Computed values

* orthorhombic PdS2 (Pnnm), under biaxial strain of +2.4% in the (100) plane: TM calculated band gap 0.0 eV [measured: unstrained PdS2 (Pbca): band gap = 0.7 eV]
* ordered InSe0.5S0.5, nanosheet: PBEsol calculated band gap 1.7 eV
* tetragonal InPdAu2 (I4/mmm): MS1 calculated band gap 0.0 eV
* D03 GaMn3 (Fm-3m), under 4 GPa pressure: BEEF-vdW calculated band gap 0.0 eV [measured: GaMn3 (tetragonal DO22, I4/mmm) at ambient pressure: band gap = 0 eV (a metal, no gap)]
* orthorhombic Cu2La2O5 (Pbam), under biaxial strain of +2.4% in the (001) plane: HSE06 calculated band gap 0.0 eV
* TlSe-type InGaTe2 (I4/mcm), +1% uniaxial strain along [100]: LDA calculated band gap 0.0 eV
* CH3N3O2S (P-1), at 1 GPa: HSE06+D3(BJ) calculated band gap 5.7 eV
* hexagonal In2Se (P6_3/mmc): HSE06 calculated band gap 0.0 eV
* AlOCl, nanosheet, in the VOCl lattice: HSEsol calculated band gap 6.8 eV
* trigonal In4NAsP2 (P3m1): HSE06 calculated band gap 0.0 eV
* monoclinic CrRbTe2 (C2/c): r²SCANh calculated band gap 1.0 eV
* Cs2TlCl3 (Immm), on the lattice of Cs2TlBr3: rSCAN calculated band gap 4.4 eV
* 2H-CuAlO2 (P63/mmc), +0.5% biaxial strain in the (10-10) plane: HSE06 calculated band gap 3.4 eV
* C8H7BrO2Ru (P-1), at 6 GPa: GW (G0W0@r²SCAN) calculated band gap 4.4 eV
* tetragonal Zr5S4 (I4/m), under biaxial strain of +0.75% in the (001) plane: r²SCAN calculated band gap 0.0 eV
* orthorhombic LaGaPBi (C222_1): HSE06 calculated band gap 0.0 eV
* Hf6NiBi2 (P-62m): HSE06 calculated band gap 0.0 eV
* tetragonal FeMoSrP2 (I-4m2): MS-PBEl calculated band gap 0.0 eV
* orthorhombic Al2CoPd6 (Fmmm): vdW-DF-C09 calculated band gap 0.0 eV
* orthorhombic Li2O (Pnma), under biaxial strain of -1.5% in the (100) plane: MN15 calculated band gap 9.7 eV [measured: unstrained Li2O (Fm-3m): band gap = 8.0 eV (single crystal)]
* hexagonal TaNaO2 (P6_3/mmc): HSE06 calculated band gap 2.2 eV
* monoclinic ordered Mg0.75Hg0.25S0.25Se0.75 (Pm): HSE06 calculated band gap 2.3 eV
* InAl3N3As (Cm): HSE06 calculated band gap 0.0 eV
* Ba2CdSe2F2 (P-4m2): HSE06 calculated band gap 2.9 eV
* monoclinic ordered Sn0.5Ge0.5Se0.25Te0.75 (Pm), +0.8% axial strain in the [010] direction: r²SCAN0 calculated band gap 1.5 eV
* hexagonal Mg3Fe2Ce (P6/mmm), in the CeFe2Al3 lattice: r²SCAN+SOC (remark: doubtful) calculated band gap 0.0 eV
* tetragonal AuCsSe2 (P4/mbm), under 1.5 GPa pressure: HSE06 calculated band gap 1.7 eV
* Cs2Ca2PAs (P4mm): AM05 calculated band gap 1.7 eV
* C15 Al2U, +1% axial strain in the [001] direction: HISS calculated band gap 0.0 eV [measured: unstrained Al2U (Fd-3m): band gap = 0 eV (a metal, no gap)]
* tetragonal Ni3CoGe2 (P4mm), under biaxial strain of +0.8% in the (001) plane: PBEsol calculated band gap 0.0 eV
* Y2PtAuGa4Al8 (I4/mmm): r²SCAN calculated band gap 0.0 eV
* orthorhombic ordered In0.4Ga0.6P (Imm2), under biaxial strain of +1.6% in the (100) plane: HSE06 calculated band gap 1.6 eV [measured: In0.4Ga0.6P (alloy, F-43m): optical gap = 1.85 eV (approximate, 3.5-4 nm film made by ion implantation on GaP(111), optical absorption)]